compound & space group & case & experiment & functional & remark & result \\
\hline
NiBr2 & - & sheet, two layers, parallel, Br over a deeper Br & - & GGA-PBE & - & max. atomic spin moment m$_{s}$ 1.406 μ_B \\
HfN$_{4}$NbTaTi & P2/m & 1 + 1 superlattice & - & r²SCAN & - & E$_{form}$ -1.55 eV atom⁻¹ \\
BiScSe$_{2}$Te & - & 2D slab & - & r²SCAN & doubtful: it includes the strain energy of another functional's geometry & E$_{form}$ -1.06 eV atom⁻¹ \\
GaSe & - & sheet & - & PBE+D3(BJ) & - & computed lowest direct bandgap 2.164 eV \\
Co$_{2}$Ni$_{2}$PdPt & P3m1 & 2 + 2 superlattice & - & PET-OMat-S (machine-learned potential) & - & volume 12.7 Å³ per atom \\
B$_{2}$CTe & - & 2D slab, two layers, turned 180°, B over Te & - & LDA & doubtful & workfunction 3.37 eV \\
Ag & Fm-3m & - & plasma energy = 9.01 eV (Drude fit by eye to infrared optical constants) & GGA-PBE & - & N(E) within ~0.4 eV of E$_{F}$ 0.272 states/eV per atom; Drude plasma energy ħω_p averaged over directions 8.981 eV; directionally averaged resistivity–mean free path product 8.692 10⁻¹⁶ Ω m² \\
AlNbRu$_{2}$ & P4/mmm & - & AlNbRu2 (Fm-3m): volume = 14.43 Å³/atom (diffraction) & SevenNet-0 (machine-learned potential) & - & volume 14.8 Å³ per atom \\